Calculated properties

crystal & symmetry & observed & functional & result \\
\hline
BeCrO4 & P3121, No. 152 & - & DFT (r2SCAN) & magnetic moment 0.00 μB per atom \\
CaSnSb2Br4 & P21/m, No. 11 & - & r2SCAN+rVV10 & largest principal effective mass of holes 26.75 m_0; splitting between the top two valence bands at the VBM 0.31 eV; minimum energy separation to the next conduction band for states near the CBM 0.16 eV; closest approach in energy of the top valence band to the next lower band around the VBM 0.29 eV; mean in-plane effective mass of electrons m_e* 0.28 m_0 \\
β-MnSe & - & MnSe (F-43m): band gap = 3.4 eV (film) & hybrid DFT (HSE06) & theoretical band gap E_g 3.22 eV \\
BiGaWO6 & P312, No. 149 & - & DFT (r2SCAN) & theoretical minimum direct band gap 2.08 eV \\